First-principles data

Calculations on the potassium niobium vanadium oxide KNbV2O8 (space group Pnma) with r²SCAN+rVV10 yield a bulk modulus of 33 GPa.

With DFT-r2SCAN, we obtain for USrON2 (space group Pnma) a ΔEf of -2.13 eV atom⁻¹.

Calculations on the cerium niobium oxide CeNb2O6 (space group Cmmm) with the Hubbard-I limit (on PBEsol, with multiplets scaled to measurement) yield a f-ion oxidation state (Hubbard-I) of 3 and an energy cost of promoting an electron from the occupied bands into the f states within Hubbard-I of 4.0 eV.

With r²SCAN+U, we obtain for Ni6U2O11 (space group I4/mmm) a density ρ of 7.14 g/cm³.

With DFT-HSE06, we obtain for PtIBr (space group P-1) a computed energy band gap of 1.64 eV.

With r²SCAN+rVV10, we obtain for the cesium copper titanium sulfide CsCu3TiS4 (space group C222_1) a computed energy band gap of 1.65 eV.

With DFT-r2SCAN, we obtain for the cesium silver iron fluoride CsAgFeF6 (space group C2/c) a computed minimum direct band gap of 0.78 eV.

With DFT-HSE06, we obtain for cesium triborate (CsB3O5) (space group Cc) a computed energy band gap of 7.00 eV. As measured, CsB3O5 (P212121) has an optical gap of 7.42 eV (absorption edge).

Calculations on ZnIn2At4 (space group P21) with r²SCAN+rVV10 yield a magnetic moment of 0.00 μB/atom.

With r²SCAN+rVV10, we obtain for K2MoO2S2 (space group C2/c) a volume per atom of 22.4 Å^3/atom.

Calculations on intermetallic Ba2In (space group Pnma) with DFT-r2SCAN yield a density ρ of 4.83 g/cm³, a ΔE vs. competing phases of 10 meV atom⁻¹, an atomization energy per atom of 2.59 eV atom⁻¹ and a density of states at the Fermi level of 1.28 per eV per atom.

With DFT-r2SCAN, we obtain for the iron tungsten nitride FeW2N5 (space group C222_1) a computed energy band gap of 1.07 eV.

Calculations on the thallium copper bromide Tl3CuBr5 (space group C2/c) with DFT-r2SCAN yield a density ρ of 6.20 g/cm³, a ΔE vs. competing phases of 30 meV atom⁻¹ and an atomization energy per atom of 2.63 eV atom⁻¹.

With DFT-PBE, we obtain for zirconium nitride iodide (ZrNI) (space group P-1) a volume per atom of 27.8 Å^3/atom.

Calculations on the europium tantalum tungsten boride EuTaWB6 (space group Imm2) with DFT-r2SCAN yield a volume per atom of 10.8 Å^3/atom.

Calculations on Cs2TeF6 (space group Fm-3m) with DFT-HSE06 yield a computed minimum direct band gap of 5.54 eV.

With DFT-r2SCAN, we obtain for the cerium iridium antimonide CeIr6Sb (space group Fm-3m) a magnetic moment of 0.00 μB/atom.

With DFT-r2SCAN, we obtain for La3Cu3O7 (space group Cm) a ΔEf of -2.37 eV atom⁻¹.

With DFT-r2SCAN, we obtain for the lutetium iron boride LuFe4B (space group P6/mmm) a largest site-resolved magnetic moment of 2.77 μ_B, a saturation magnetization of 1.28 T, a magnitude of the spin polarization at the Fermi level of 7 % and a FM stabilisation energy against the most favourable competing order of 26 meV per magnetic atom. Measurements on it find a saturation moment per atom of 0.87 μB (CeCo4B type, 4.2 K).

Calculations on Cs3Fe3O12Se2 (space group C2) with DFT-PBE yield a largest site-resolved magnetic moment of 3.16 μ_B, a saturation magnetization of 0.00 T and a FM stabilisation energy against the most favourable competing order of -616 meV per magnetic atom.

With DFT-HSE06, we obtain for ordered GeSe0.5S0.5 (space group Pmc2_1) a computed energy band gap of 1.55 eV. In experiments on GeSe0.5S0.5 (alloy, Pnma), the band gap is 1.38 eV (polarised absorption and photoreflectance).

Calculations on RhSc3FeAg3O9 (space group P3m1) with r²SCAN+U yield a magnetic moment of 0.00 μB/atom.

Calculations on NaSbTe2 (space group Cc) with DFT-r2SCAN yield a density ρ of 4.86 g/cm³, a ΔE vs. competing phases of 12 meV atom⁻¹ and an atomization energy per atom of 2.57 eV atom⁻¹. Measurements on NaSbTe2 (cubic, Fm-3m) find a density of 5.24 g/cm³ (calculated from lattice parameters; quenched, metastable).

With r²SCAN+rVV10, we obtain for CdTlSbTe3 (space group Cc) a G of 13 GPa and a modulus of elasticity of 32 GPa.